Calculated properties

NiZrF6 (Fm-3m) / DFT-PBE / atomic volume 16.5 Å³ per atom
Cr2CCl2 (R-3m) / DFT-r2SCAN / ΔE_f -0.83 eV/atom
Pb2CsF6 (Fm-3m) / DFT-r2SCAN / mass density 5.47 g/cm3 / E_hull (compound itself excluded from the hull) 120 meV per atom / atomization energy per atom 3.77 eV/atom / N(E_F) 0.16 per eV per atom
LuAP (AlLuO3) / DFT-PBE / net spin moment 0.00 Bohr magnetons per atom
Na3P (Fm-3m) / DFT-HSE06 / ΔE_f -0.34 eV/atom; vs experiment: Na3P (Na3As type, P63/mmc): formation enthalpy = -0.347 eV/atom
VRb2F5 (P4/mmm) / r2SCAN+U / mass density 3.46 g/cm3 / E_hull (compound itself excluded from the hull) -19 meV per atom
Ni5CoV (Cm) / DFT-r2SCAN (remark: the magnetic order is undecided) / net spin moment 0.48 Bohr magnetons per atom
Ru4VTi2Si (P4/mmm) / DFT-r2SCAN / mass density 8.86 g/cm3 / E_hull (compound itself excluded from the hull) 33 meV per atom / atomization energy per atom 6.23 eV/atom / N(E_F) 0.42 per eV per atom
VS (P6_3mc) / DFT-PBE / atomic volume 13.5 Å³ per atom; vs experiment: VS (P63/mmc): volume = 14.21 Å³/atom (diffraction)
InNi4Mn (P6_3mc) / DFT-r2SCAN / ΔE_f -0.14 eV/atom
SrSn (Cmcm) / DFT-PBE / ΔE_f -0.68 eV/atom
Co2WTiSi2 (I-42d) / DFT-HSE06 / computed minimum direct energy gap 1.55 eV